Formula; Symmetry; Case; Functional; Remark; Result; measured
cubic perovskite FeSrO3; Pm-3m, #221; biaxial ε∥ = -1.5%, (110) plane; DFT-HSE06; -; "mean density of states in a window of roughly ±0.2 eV centred on EF 0.077 states/eV per atom; spin polarization near the Fermi level 100 %; maximum local spin moment 3.603 Bohr magnetons; total energy per atom referenced to zero strain 5.746 meV per atom; average in-plane stress (σxx + σyy)/2 (tensile > 0) -5.572 GPa"; FeSrO3 (Pm-3m): ordered moment 2.96 μB (for Fe, at 2 K, by neutron diffraction, on a single crystal)
LaCuO3; R-3c; +2.4% uniaxial strain along [0001], other dimensions held; DFT-HSE06; -; mean density of states in a window of roughly ±0.2 eV centred on EF 0.204 states/eV per atom; -
HfPtNiZn; F-43m; +1% biaxial strain in the (111) plane; MS-B86bl; -; "mean density of states in a window of roughly ±0.2 eV centred on EF 0.551 states/eV per atom; mean Fermi speed 5.218 10⁵ m/s; total energy per atom referenced to zero strain 2.762 meV per atom; average in-plane stress (σxx + σyy)/2 (tensile > 0) 2.455 GPa"; -
HfScY; I4mm, #107; -; DFT-PBEsol; -; "mean density of states in a window of roughly ±0.2 eV centred on EF 1.530 states/eV per atom; mean Fermi speed 2.268 10⁵ m/s; Hill-averaged shear modulus GH 29.47 GPa; aggregate Young's modulus Y (VRH) 75.92 GPa; stiffness matrix element C11 113.9 GPa; stiffness matrix element C12 14.73 GPa"; -
CoCuSn8; C222; -; HISS; -; mean density of states in a window of roughly ±0.2 eV centred on EF 0.287 states/eV per atom; -
Al2PdIr2FeTi2; P-4m2, #115; biaxial ε∥ = -2%, (001) plane; HSE12s; -; "mean density of states in a window of roughly ±0.2 eV centred on EF 0.305 states/eV per atom; spin polarization near the Fermi level 17.07 %; maximum local spin moment 2.958 Bohr magnetons"; -
CoRh3; Pm-3m, #221; -; optB86b-vdW; -; "mean density of states in a window of roughly ±0.2 eV centred on EF 1.567 states/eV per atom; mean Fermi speed 3.407 10⁵ m/s; spin polarization near the Fermi level 2.57 %; maximum local spin moment 1.777 Bohr magnetons"; -
ordered Ba0.5Ca0.5ZnSn; P-3m1, #164; -; r2SCAN+SOC; -; mean density of states in a window of roughly ±0.2 eV centred on EF 0.149 states/eV per atom; -
PtScMg; Cmcm, #63; biaxial ε∥ = -1.5%, (001) plane; DFT-PBEsol; -; "mean density of states in a window of roughly ±0.2 eV centred on EF 0.626 states/eV per atom; total energy per atom referenced to zero strain 4.787 meV per atom; average in-plane stress (σxx + σyy)/2 (tensile > 0) -2.809 GPa"; -
Sn4MgSe5; R-3m, #166; biaxial ε∥ = +1%, (0001) plane; SCAN+rVV10; -; "mean density of states in a window of roughly ±0.2 eV centred on EF 0.014 states/eV per atom; total energy per atom referenced to zero strain 1.094 meV per atom; average in-plane stress (σxx + σyy)/2 (tensile > 0) 0.731 GPa"; -
IrCu2Ti; Fm-3m, #225; -; PBEsol+SOC; -; "mean density of states in a window of roughly ±0.2 eV centred on EF 1.289 states/eV per atom; mean Fermi speed 2.140 10⁵ m/s"; -
ordered HgS0.25Se0.75; R-3m, #166; -; LDA (VWN); doubtful; mean density of states in a window of roughly ±0.2 eV centred on EF 0.474 states/eV per atom; -